DFT results

We ran r2SCAN meta-GGA on La2Ag3Al in Fmmm and found that its DOS within ~0.4 eV of E_F is 0.758 states/eV per atom. When MnGeSe4 in C2/m (ferromagnetic (001) sheets with alternating magnetization) is calculated with r2SCAN+rVV10, the DOS within ~0.4 eV of E_F is 0.238 states/eV per atom, the largest on-site spin moment is 3.282 Bohr magnetons and the energy relative to the FM-initialized state is 23.77 meV per Mn atom. We ran GGA-PBEsol on Sn9Si2C in P3m1 (-2.4% uniaxial strain along [1-100], other dimensions held) and found that its DOS within ~0.4 eV of E_F is 0.236 states/eV per atom, its total energy per atom referenced to zero strain is 3.892 meV atom⁻¹ and its longitudinal stress in uniaxial tension (+) or compression (−) is -1.892 GPa. We ran GGA-PBEsol on Fe2Ta2LaSr3O12 in P1 (ferromagnetic configuration) and found that its DOS within ~0.4 eV of E_F is 0.269 states/eV per atom, its near-E_F spin polarization is -98.87 % and its largest on-site spin moment is 3.711 Bohr magnetons. We ran DFT-LDA on In5C3As in P6_3mc and found that its DOS within ~0.4 eV of E_F is 0.141 states/eV per atom. When In3ZnCo8Mn4 in Pm-3m ((110)-plane biaxial strain: +1%, cell clamped out of plane) is calculated with HSE06 hybrid DFT, the DOS within ~0.4 eV of E_F is 0.423 states/eV per atom, the near-E_F spin polarization is -48.99 % and the largest on-site spin moment is 3.962 Bohr magnetons. When Mg4GaPb in Imma is calculated with r2SCAN meta-GGA, the DOS within ~0.4 eV of E_F is 0.339 states/eV per atom and the relative energy E_rel (reference: P4/mmm ordering) is -0.857 meV atom⁻¹. When HfTiZr2Co2Si6 in Cm is calculated with r2SCAN meta-GGA, the DOS within ~0.4 eV of E_F is 0.682 states/eV per atom. When PtNi in P2/m (uniaxial strain ∥ [001]: +2%) is calculated with r2SCAN meta-GGA, the DOS within ~0.4 eV of E_F is 0.956 states/eV per atom, the near-E_F spin polarization is -52.82 % and the largest on-site spin moment is 0.935 Bohr magnetons. Measurements on unstrained Ni0.5Pt0.5 (alloy, Fm-3m) find an ordered moment of 0.28 μB (for Ni, magnetic diffuse neutron scattering). We ran GGA-PBEsol on C12H36Br2P4Tc in I-42m (at 2 gigapascals) and found that its DOS within ~0.4 eV of E_F is 0.060 states/eV per atom, its near-E_F spin polarization is -69.36 % and its largest on-site spin moment is 0.884 Bohr magnetons. When Ni12MnFe3 in P4/mmm is calculated with HISS, the DOS within ~0.4 eV of E_F is 0.123 states/eV per atom, the near-E_F spin polarization is 33.33 % and the largest on-site spin moment is 4.064 Bohr magnetons. When Cr3Mg4Al4 in Cm is calculated with BEEF-vdW, the DOS within ~0.4 eV of E_F is 0.466 states/eV per atom, the near-E_F spin polarization is -21.56 % and the largest on-site spin moment is 3.436 Bohr magnetons. When Fe13Ge3 in Pm-3m (+3% strain along the [111] axis, no transverse cell relaxation) is calculated with HSE12s, the DOS within ~0.4 eV of E_F is 0.245 states/eV per atom, the near-E_F spin polarization is -17.77 % and the largest on-site spin moment is 3.266 Bohr magnetons. When Au2Pt9Mn in P4/mmm (+1.5% (100) biaxial strain) is calculated with optB88-vdW, the DOS within ~0.4 eV of E_F is 0.959 states/eV per atom, the near-E_F spin polarization is 6.34 % and the largest on-site spin moment is 3.672 Bohr magnetons. We ran r2SCAN meta-GGA on Ni8Nb3Ta in P3m1 (-0.5% (10-10) biaxial strain) and found that its DOS within ~0.4 eV of E_F is 1.267 states/eV per atom, its total energy per atom referenced to zero strain is 0.839 meV atom⁻¹ and its average in-plane stress (tensile positive) is -1.959 GPa. We ran DFT-LDA on Pt2TaSnSe8 in P2/m and found that its DOS within ~0.4 eV of E_F is 0.289 states/eV per atom. When Ta2TiNb12 in I4/m (-0.75% uniaxial strain along [001]) is calculated with HSEsol, the DOS within ~0.4 eV of E_F is 1.188 states/eV per atom. We ran r2SCAN meta-GGA on Sb2AsTe in R-3m and found that its DOS within ~0.4 eV of E_F is 0.553 states/eV per atom. When MoNbAs4 in P2/m (under +2.25% shear between [010] and [001]) is calculated with HSE12s, the DOS within ~0.4 eV of E_F is 0.246 states/eV per atom, the total energy per atom referenced to zero strain is 3.420 meV atom⁻¹ and the shear stress σ_s is 2.865 GPa. We ran r2SCAN meta-GGA on Tl-2212 (Tl2Cu2CaBa2O8) (at 8 gigapascals) and found that its DOS within ~0.4 eV of E_F is 0.144 states/eV per atom. We ran rev-vdW-DF2 on NbWS5 in P21/m (on the lattice of NbWSe5) and found that its DOS within ~0.4 eV of E_F is 0.184 states/eV per atom. When sigma-phase AlTa2 is calculated with r2SCAN-L, the DOS within ~0.4 eV of E_F is 0.619 states/eV per atom. We ran DFT-LDA on AgNiBa4O8 in Cmmm and found that its DOS within ~0.4 eV of E_F is 0.841 states/eV per atom, its near-E_F spin polarization is -18.48 % and its largest on-site spin moment is 0.329 Bohr magnetons. We ran BEEF-vdW on CaY2Au2AgIn3 in Ima2 and found that its DOS within ~0.4 eV of E_F is 0.483 states/eV per atom. We ran rev-vdW-DF2 on Hf5S2Se6Te2 in P3m1 (+1.2% (0001) biaxial strain) and found that its DOS within ~0.4 eV of E_F is 0.224 states/eV per atom, its total energy per atom referenced to zero strain is 2.507 meV atom⁻¹ and its average in-plane stress (tensile positive) is 1.437 GPa. When Fe2Ca3O5F2 in I4/mmm is calculated with r2SCAN meta-GGA (remark: doubtful: two programs disagree under PBEsol), the DOS within ~0.4 eV of E_F is 0.196 states/eV per atom. When Cu6S3Se2Te in R3m is calculated with GGA-PBEsol, the DOS within ~0.4 eV of E_F is 0.734 states/eV per atom. We ran r2SCAN meta-GGA on La6GeTe3S2 in C2/m (uniaxial strain ∥ [010]: +2.4%) and found that its DOS within ~0.4 eV of E_F is 0.471 states/eV per atom, its total energy per atom referenced to zero strain is 3.876 meV atom⁻¹ and its longitudinal stress in uniaxial tension (+) or compression (−) is 1.637 GPa. When Sc5SiSe4S in C2/m is calculated with revTPSS, the DOS within ~0.4 eV of E_F is 0.240 states/eV per atom. When CdSn3O4 in R-3m is calculated with vdW-DF, the DOS within ~0.4 eV of E_F is 0.094 states/eV per atom. We ran r2SCAN meta-GGA on RuGe2 in I4/mcm and found that its DOS within ~0.4 eV of E_F is 0.491 states/eV per atom, its VRH shear modulus G is 79.25 GPa, its Young's modulus (Voigt–Reuss–Hill average) is 205.4 GPa, its C11 is 291.4 GPa, its C12 is 108.6 GPa and its C13 is 103.5 GPa. We ran r2SCAN meta-GGA on CaY3Ga8 in R3m and found that its DOS within ~0.4 eV of E_F is 0.432 states/eV per atom.